DFT results

With GGA-PBEsol, we obtain for N-Nb2O5 (C2/m) (ε_biax = -1.5% in the (100) plane) a mean electron mass of 0.65 electron masses. Measurements on Nb2O5 (α) find an electron mass of 4 m_e (oxygen-deficient, n-type, Seebeck effect).
With SCAN, we obtain for zinc-blende CdSe (ε_biax = +2.4% in the (110) plane) a mean electron mass of 0.08 electron masses. Experimentally, CdSe (F-43m) has an electron mass of 0.119 m_e (film, doped, 10.5 nm, 4.2 K, cyclotron resonance).
With GGA-PBEsol, we obtain for Cs3AuGe4 (Pmmn) (+1.2% biaxial strain in the (001) plane) a mean electron mass of 0.92 electron masses.
Calculations on BaAgPO4 (P-42_1m) with vdW-DF-C09 (remark: doubtful: it relaxed to a cell whose proportions differ from the given one's by over 8%) yield a mean electron mass of 0.50 electron masses.